First-principles data

When BeZn5Se6 (P3m1) is calculated with hybrid DFT (HSE06), the formation energy is -0.85 eV per atom. We ran mBEEF on Pb4SSe2Te (Pm) and found that its formation energy is -0.45 eV per atom. We ran PET-OMat-S (machine-learned potential) on TaSiGe (P3212) and found that its formation energy is -0.32 eV per atom. We ran vdW-DF2 on Ir2NiW (I4/mmm) and found that its formation energy is -0.24 eV per atom. When MoTaTiW (P4mm) is calculated with DFT (PBEsol), the formation energy is -0.06 eV per atom. We ran rev-vdW-DF2 on B6NP5 (P3m1) (remark: doubtful: it includes the strain energy of another functional's geometry) and found that its formation energy is -0.35 eV per atom. When Hf3VN4 (Pmm2) is calculated with rev-vdW-DF2 (remark: doubtful: it includes the strain energy of another functional's geometry), the formation energy is -1.81 eV per atom. We ran MACE-MPA-0 (machine-learned potential) on Al4CoIr2Ni (Cmmm) and found that its formation energy is -0.78 eV per atom. When HgMg6O7 (R-3m) is calculated with DFT (r2SCAN), the formation energy is -2.60 eV per atom. We ran DFT (r2SCAN) on C8Ge3Sn (P3m1) and found that its formation energy is 0.98 eV per atom. When Ru3Sc2Si3Ta (Amm2) is calculated with PET-MAD-S 1.6 (machine-learned potential), the formation energy is -0.91 eV per atom. We ran r2SCAN+SOC on Ca2AgGa (Fm-3m) and found that its formation energy is -0.37 eV per atom. When Pt2Al3 (P-3m1) is calculated with r2SCAN+D3(BJ), the formation energy is -1.07 eV per atom. Measurements on Pt2Al3 (P-3m1) find a formation enthalpy of -475 kJ/mol (quoted from the de Boer and Pretorius compilations). We ran RPA@PBEsol on HfRuCoAl (F-43m) (remark: doubtful: it includes the strain energy of another functional's geometry) and found that its formation energy is -0.66 eV per atom. When AlH2Li (Cmcm) is calculated with DFT-LDA (remark: doubtful: it includes the strain energy of another functional's geometry), the formation energy is -0.13 eV per atom. We ran hybrid DFT (HSE06) on CaSn4 (I4/mmm) and found that its formation energy is -0.07 eV per atom.